At the r²SCAN level, monoclinic GdAg9Au17 (Cm, monoclinic) shows a shear modulus of 23 GPa and a Young's modulus of 65 GPa.
According to r²SCAN, cubic K2Sn2W3O12 (I213, cubic) has an electron self-trapping energy of 1.06 eV, a depth of the self-trapped electron's level of 2.55 eV and a self-trapping energy of an electron on a metal or metalloid of 1.06 eV.
At the HSE06 level, orthorhombic K2SiO3 (Cmcm, orthorhombic) shows a volume of 16.8 Å³/atom. In experiments on K2SiO3 (P21/c), the volume is 16.80 Å³/atom (diffraction).
According to HSE06+D3, orthorhombic HgCd2SeS2 (Cmc21, orthorhombic) has a calculated band gap of 1.44 eV.
According to r2SCANh, monoclinic Cu2HgSnSe3S (Cm, monoclinic) has a calculated least direct gap of 0.35 eV, a density of 6.27 g/cm³ and an energy above competing phases of 4 meV/atom.
At the r²SCAN level, the (101) surface of BeB2O4 (I-42d) (remark: may be polar) shows a surface energy of 1.70 J/m2.
At the HSE06 level, Cu2BeSiTe4 (Pc) shows a calculated band gap of 1.45 eV.
According to r2SCAN, harmonic, tetragonal Nb2O3 (P4/mmm, tetragonal) has a lowest optical phonon at Γ (negative if imaginary) by r2SCAN of -260 cm⁻¹, a highest phonon at Γ without the LO shift by r2SCAN of 639 cm⁻¹, a lowest phonon among the waves that double the cell (negative if imaginary) by r2SCAN of -287 cm⁻¹, a most imaginary phonon (negative, or 0 if there is none) by r2SCAN of -287 cm⁻¹ and a top of the phonon spectrum by r2SCAN of 720 cm⁻¹.
At the r2SCAN+rVV10 level, tetragonal CdIn2SiP4 (I-42m, tetragonal) shows a shear modulus of 37 GPa and a Young's modulus of 96 GPa.
At the HSE06 level, ScGaO3 (P63cm) shows a calculated least direct gap of 5.08 eV.
At the HSE06 level, rhombohedral SrCu6HgIn6O14 (R-3, rhombohedral) shows a density of 6.52 g/cm³ and an energy above competing phases of 31 meV/atom.
At the HSE06 level, MgAlBO4 (Pnma) shows an energy of formation of -2.90 eV/atom.